Computed values

strontium oxide SrO2 (No. 205)
functional: DFT (PBEsol)
cell volume per atom: 15.7 Å³/atom
experiment: SrO2 (I4/mmm): volume = 13.76 Å³/atom (diffraction)

Ag2CoAl3 (P4/mmm), on the lattice of Ir2CoAl3
functional: HSE06 hybrid DFT
remark: without LO-TO splitting
highest Γ-point phonon frequency: 465 1/cm

Co-Sn compound CoSn2 (No. 225)
functional: DFT (PBEsol)
calculated E_gap: 0.00 eV

gold copper tin antimonide Au2Cu2SnSb (No. 160)
functional: DFT (PBEsol)
enthalpy of formation: 0.07 eV atom⁻¹

Hf3ZrC2N2 (No. 187)
functional: SevenNet-l3i5 (machine-learned potential)
enthalpy of formation: -1.26 eV atom⁻¹

Ru3CdSiGe (No. 139), lattice fixed to that of Ru3ZnSiGe
functional: r2SCAN meta-GGA
electronic DOS in a window of about ±0.4 eV centered on the Fermi energy: 0.517 states/eV per atom

WP2 (C2/m), +1.5% biaxial strain in the (100) plane
functional: r2SCAN meta-GGA
remark: without LO-TO splitting
highest Γ-point phonon frequency: 478 1/cm
experiment: unstrained WP2 (C2/m): highest zone-centre phonon = 508 cm⁻¹ (single crystal, Raman scattering)

Sc-Mg-Ag compound Sc4MgAg (No. 123)
functional: r2SCAN meta-GGA
ρλ product along [001]: 21.64 10⁻¹⁶ Ω m²

Ti-Ni-Al compound Ti2NiAl3 (No. 156)
functional: HSE06 hybrid DFT
electronic DOS in a window of about ±0.2 eV centered on the Fermi energy: 0.405 states/eV per atom

iron vanadium fluoride FeVF6 (No. 225)
functional: HLE17
remark: not the ground state; doubtful: the cells may be in different spin or electronic states, so their differences needn't come from the stated change
magnetic moment per atom: 0.83 μB per atom

Hf-Pt-Zn-Hg compound Hf2Pt2ZnHg (No. 12), ε_biax = +1.6% in the (001) plane
functional: r2SCAN+SOC
electronic DOS in a window of about ±0.2 eV centered on the Fermi energy: 0.343 states/eV per atom
elastic strain energy: 6.710 meV/atom
mean in-plane normal stress in the tension-positive convention: 3.719 GPa

strontium bismuth oxide SrBi2O4 (No. 166), uniaxial strain ∥ [11-20]: +1.5%
functional: CAM-B3LYP
calculated direct gap Eg,dir: 6.406 eV

W4TiC5 (Amm2)
functional: DFT-LDA
enthalpy of formation: -0.19 eV atom⁻¹

Ba3Se2Te (No. 164)
functional: r2SCAN meta-GGA
electron band mass: 0.41 m₀

RhSn2 (Fm-3m)
functional: SevenNet-0 (machine-learned potential)
cell volume per atom: 22.1 Å³/atom
experiment: RhSn2 (I4/mcm): volume = 19.37 Å³/atom (diffraction)

In5B2AsSb6 (No. 160)
functional: r2SCAN+D3(BJ)-ATM
remark: doubtful: it includes the strain energy of another functional's geometry
enthalpy of formation: 0.12 eV atom⁻¹